Computed values

The (010) surface of Ga2MoO6 in Pbcn was studied in band alignment in G0W0 (on r2SCAN's bands), where its IP (G0W0) equals 7.39 eV and its E_vac − E_CBM (G0W0, most stable face) equals 4.13 eV. Rb2GeTeO6(11-20) in R3 was studied in band alignment in G0W0 (on r2SCAN's bands), where its IP (G0W0) equals 7.80 eV and its G0W0 electron affinity equals 2.16 eV. Cd5OS4(100) in I-4m2 was studied in band alignment in G0W0 (on r2SCAN's bands), where its IP (G0W0) equals 7.12 eV and its E_vac − E_CBM (G0W0, most stable face) equals 5.18 eV. Within band alignment in G0W0 (on r2SCAN's bands), the (110) surface of GeSe2 in Fdd2 is found to have an IP (G0W0) of 6.93 eV, a G0W0 electron affinity of 4.01 eV, a conduction-band margin for H₂ generation at pH 7 from one-shot GW of 0.02 eV, an E(O2/H2O) − E_VBM (G0W0, pH 7) of 1.67 eV and a limiting overpotential available for splitting neutral water at the most stable facet from one-shot GW of 0.02 eV. Within band alignment in G0W0 (on r2SCAN's bands), NaGaTe2(110) in I4/mcm (remark: about 1.6 eV more on a face of like energy) is found to have an IP (G0W0) of 4.74 eV and an E_vac − E_CBM (G0W0, most stable face) of 3.49 eV. Ca3Ga2N4(101) in C2/c was studied in band alignment in G0W0 (on r2SCAN's bands) (remark: about 1.2 eV less on a face of like energy), where its IP (G0W0) equals 4.12 eV, its G0W0 electron affinity equals 0.64 eV, its E(O2/H2O) − E_VBM (G0W0, pH 7) equals -1.13 eV and its limiting overpotential available for splitting neutral water at the most stable facet from one-shot GW equals -1.13 eV. pyroxene-type BiGaO3(001) (against: water) was studied in band alignment in G0W0 (on r2SCAN's bands), where its IP (G0W0) equals 7.57 eV, its G0W0 electron affinity equals 4.10 eV, its conduction-band margin for H₂ generation at pH 7 from one-shot GW equals -0.07 eV, its E(O2/H2O) − E_VBM (G0W0, pH 7) equals 2.32 eV and its G0W0 limiting driving force for water splitting at pH 7 equals -0.07 eV. Within band alignment in G0W0 (on r2SCAN's bands), orthorhombic BWO(110) in Pca21 is found to have an IP (G0W0) of 7.27 eV and an E_vac − E_CBM (G0W0, most stable face) of 3.61 eV. Within band alignment in G0W0 (on r2SCAN's bands), Bi2AsS2(20-1) in C2/m is found to have an IP (G0W0) of 4.65 eV and an E_vac − E_CBM (G0W0, most stable face) of 3.89 eV. Within band alignment in G0W0 (on r2SCAN's bands), a (110)-oriented surface of Bi2O2(SO4) in C2/c (atoms: as cut) is found to have an IP (G0W0) of 6.24 eV and a G0W0 electron affinity of 1.67 eV. Within band alignment in G0W0 (on r2SCAN's bands), InTeS(001) in P21/c is found to have an IP (G0W0) of 5.90 eV and an E_vac − E_CBM (G0W0, most stable face) of 4.62 eV. wurtzite cadmium selenide(10-10) in P63mc was studied in G0W0 from r2SCAN, with the vacuum from r2SCAN, where its IP (G0W0) equals 6.84 eV and its G0W0 electron affinity equals 5.07 eV. In the lab, CdSe (P63mc) shows an ionisation energy of 6.6 eV (photoemission threshold). In the lab, CdSe (wurtzite, P63mc) shows an electron affinity of 4.95 eV (300 K).